Calculated properties

We ran DFT-PBE on the aluminum antimonide AlSb and found that its density is 4.097 g/cm³, its mean distance to the nearest neighbour is 2.695 Å, its lattice constant a is 6.224 Å and its shortest distance from Al to another atom is 2.695 Å. When AlSb (F-43m) is measured, the density is 4.22 g/cm³ (zincblende) and a = 6.136 Å (sphalerite, 298 K). When Ag2 Ge1 O2 (space group C2/c, no. 15) (+1% strain applied along the [001] axis) is calculated with DFT-PBEsol, the volume is 15.1 Å³/atom. When the gallium aluminum arsenide Ga5AlAs6 (space group Cm, no. 8) is calculated with GFN1-xTB (tight binding), the volume is 23.6 Å³/atom. We ran SevenNet-0 (machine-learned potential) on the titanium tantalum carbide TiTaC2 (space group R-3m, no. 166) and found that its volume is 10.7 Å³/atom. We ran PBE+D3(BJ) on ZnIn2Se4 (space group Aem2) and found that its formation energy is -0.56 eV/atom. We ran PBE0@PBE on the zinc phosphide ZnP4 (space group P4_12_12, no. 92) (uniaxial [100] strain of +2.4%, laterally clamped) and found that its calculated smallest direct gap is 2.049 eV. We ran DFT-PBEsol on rocksalt ScN and found that its density is 4.377 g/cm³ and its lattice constant a is 4.473 Å. When ScN (Fm-3m) is measured, the density is 4.21 g/cm³ (B1) and a = 4.505 Å (NaCl type). We ran MACE-MPA-0 (machine-learned potential) on the W-Ru-Ir-Pt compound WRuIrPt (space group Pmm2, no. 25) and found that its bulk modulus is 348 GPa. We ran PET-OMat-S (machine-learned potential) on C3 Ge2 Si5 (space group Imm2, no. 44) and found that its volume is 13.9 Å³/atom. We ran DFT-PBEsol on hexagonal Na3Sb (+2% strain applied along the [1-100] axis) and found that its lowest optical phonon at the zone centre (negative if imaginary) is 42.54 cm⁻¹. We ran DFT-PBEsol on Y2InP3 (space group P-6m2) and found that its volume is 22.0 Å³/atom. We ran DFT-r2SCAN on W and found that its bulk modulus is 332 GPa. In the lab, it shows a bulk modulus of 307 GPa. We ran DFT-PBE on chalcopyrite LiInTe2 (space group I-42d) (+1.5% biaxial strain in the (001) plane) and found that its lowest optical phonon at the zone centre (negative if imaginary) is 44.49 cm⁻¹. When Hg6 S1 Se4 Te1 (space group P3m1, no. 156) is calculated with Stillinger-Weber (force field), the lowest optical phonon at the zone centre (negative if imaginary) is 21.49 cm⁻¹. When the La-Pt-Au compound La2PtAu (space group Amm2, no. 38) ([010]–[100] shear strain: +1.2%) is calculated with AM05, the density of states within about 0.2 eV of the Fermi level is 0.808 states/eV per atom, the energy relative to the unstrained cell is 0.441 meV/atom and the shear stress is 0.466 GPa. When the potassium cadmium arsenide KCd4As3 (space group R-3m, no. 166) is calculated with DFT-r2SCAN, the formation energy is -0.36 eV/atom. We ran DFT-PBEsol on O4 Si1 Zr1 (space group C2, no. 5) (remark: doubtful) and found that its lattice constant a is 5.845 Å, its lattice constant b is 10.12 Å, its lattice constant c is 9.466 Å and its mean distance from the Zr site to its 4 nearest neighbours is 1.937 Å. We ran DFT-r2SCAN on C1 Hf1 N2 W2 (space group P3m1, no. 156) (under an applied pressure of 6 GPa) and found that its volume is 10.6 Å³/atom. We ran revPBE on the lanthanum platinum oxide La2PtO4 (space group I4/mmm, no. 139) (under an applied pressure of 2 GPa) (remark: doubtful) and found that its density of states within about 0.2 eV of the Fermi level is 0.311 states/eV per atom. We ran DFT-PBE on InGaS3 (space group R3c) (remark: doubtful: the gap is so narrow that the bands may be crossed or inverted) and found that its calculated smallest direct gap is 0.292 eV. In experiments on InGaS3 (P61), the band gap is 2.73 eV (imaging spectroscopic ellipsometry). When In4BAs2Sb3 (space group R3m) is calculated with DFT (LDA), the formation energy is 0.09 eV/atom. When CuPt-ordered In0.5Ga0.5As (space group R3m, no. 160) (+1.5% (0001) biaxial strain) is calculated with r2SCAN+D3(BJ), the energy relative to the unstrained cell is 4.754 meV/atom and the mean in-plane stress, positive in tension is 1.989 GPa. We ran DFT-HSE06 on the barium lead zirconium oxide Ba2PbZrO6 (space group P4/mmm, no. 123) and found that its calculated smallest direct gap is 3.193 eV. We ran rev-vdW-DF2 on WTe2 (space group R3m) and found that its density is 9.464 g/cm³, its mean distance to the nearest neighbour is 2.737 Å, its lattice constant a is 3.541 Å, its lattice constant c is 21.28 Å and its mean distance from the Te site to its 3 nearest neighbours is 2.737 Å. Experiment gives WTe2 (Pmn21) a density of 9.4 g/cm³.